With PET-OMat-S (machine-learned potential), we obtain for SnGeSi14 (No. 111) (+0.8% (001) biaxial strain) a cell volume per atom of 21.6 Å³/atom.
Experimentally, Si (Fd-3m) at ambient pressure has a volume of 20.02 Å³/atom (diffraction). Calculations on type-VIII clathrate elemental silicon (under 2 GPa pressure) with PBE yield a cell volume per atom of 21.9 Å³/atom.
With LDA, we obtain for InTlNP (No. 160) a cell volume per atom of 20.7 Å³/atom.
Calculations on VTi2HfSi4 (No. 47) with PET-OMat-S (machine-learned potential) yield a cell volume per atom of 15.0 Å³/atom.
Calculations on ZnMg6O7 (No. 166) (-0.5% (11-20) biaxial strain) with PBE yield a cell volume per atom of 9.6 Å³/atom.
Measurements on ZrSiO4 (I41/amd) find a volume of 10.86 Å³/atom (diffraction). With r²SCAN, we obtain for zirconium(IV) silicate (No. 115) a cell volume per atom of 10.3 Å³/atom.
Calculations on Zr6CN5 (No. 12) (+1% (010) biaxial strain) with PET-MAD-S 1.6 (machine-learned potential) yield a cell volume per atom of 12.5 Å³/atom.
With PBEsol, we obtain for Ti4Si3Ge (No. 47) a cell volume per atom of 14.5 Å³/atom.
Calculations on BaSrHfTiO6 (Pmmm) (-1.5% uniaxial strain along [001]) with PBEsol yield a cell volume per atom of 13.0 Å³/atom.
Calculations on AlW2Hf2C3 (No. 164) (-3% (0001) biaxial strain) with SevenNet-l3i5 (machine-learned potential) yield a cell volume per atom of 13.2 Å³/atom.
With r²SCAN, we obtain for CuMgO2 (No. 187) a cell volume per atom of 10.8 Å³/atom.
Calculations on Sn3GeSi2 (No. 156) with GFN1-xTB (tight binding) yield a cell volume per atom of 27.7 Å³/atom.
With PBEsol, we obtain for Cr2ZrHfN4 (No. 25) a cell volume per atom of 10.0 Å³/atom.
With SevenNet-0 (machine-learned potential), we obtain for Sn4MgS3Se2 (No. 8) a cell volume per atom of 25.1 Å³/atom.
Calculations on Sc3Y2N5 (No. 12) (uniaxially strained by +1.6% along [100]) with MACE-MPA-0 (machine-learned potential) yield a cell volume per atom of 13.0 Å³/atom.
With PBEsol, we obtain for Al2GaScO6 (No. 146) (ordered, space group R3, 50% unlike pairs) a cell volume per atom of 9.6 Å³/atom.
With PBE, we obtain for Nb3TaC4 (No. 187) a cell volume per atom of 13.2 Å³/atom.
In the lab, GaP (F-43m) shows a volume of 20.24 Å³/atom (diffraction). Calculations on zinc-blende GaP (F-43m) with LDA yield a cell volume per atom of 19.7 Å³/atom.
Calculations on Fe2CoPd (R3m) with EAM (force field) yield a cell volume per atom of 12.5 Å³/atom.
Calculations on Ti3TaSi3Ge (No. 6) with PET-OMAD-S (machine-learned potential) yield a cell volume per atom of 14.9 Å³/atom.
With MEAM (force field), we obtain for Fe2CoMn (No. 12) a cell volume per atom of 11.7 Å³/atom.
With PBE, we obtain for Pb6S3SeTe2 (No. 10) (+1.5% (001) biaxial strain) a cell volume per atom of 30.8 Å³/atom.
Calculations on bismuth antimonide (No. 225) with PBEsol yield a cell volume per atom of 31.2 Å³/atom.
With PET-OMat-S (machine-learned potential), we obtain for SnFeBa2O6 (No. 123) (uniaxially strained by -0.75% along [001]) a cell volume per atom of 13.9 Å³/atom.
Calculations on Ti3TaSi4 (No. 6) with PBE yield a cell volume per atom of 15.0 Å³/atom.
Calculations on TaNbCN (P63mc) with PET-OMat-S (machine-learned potential) yield a cell volume per atom of 11.4 Å³/atom.
Calculations on MgSrCl4 (No. 123) with PET-MAD-S 1.6 (machine-learned potential) yield a cell volume per atom of 24.7 Å³/atom.
With PBEsol, we obtain for Ti3HfO8 (No. 65) (-3% (100) biaxial strain) a cell volume per atom of 10.4 Å³/atom.
With PBE+U, we obtain for CrZnAgF6 (No. 102) a cell volume per atom of 13.7 Å³/atom.
With rVV10, we obtain for YGe2GaSe5 (P3m1) a cell volume per atom of 24.8 Å³/atom.
With PBEsol, we obtain for Sc2GaAlN4 (P4mm) a cell volume per atom of 10.2 Å³/atom.
Calculations on Si3Sn (No. 225) with PET-MAD-S 1.6 (machine-learned potential) yield a cell volume per atom of 17.7 Å³/atom.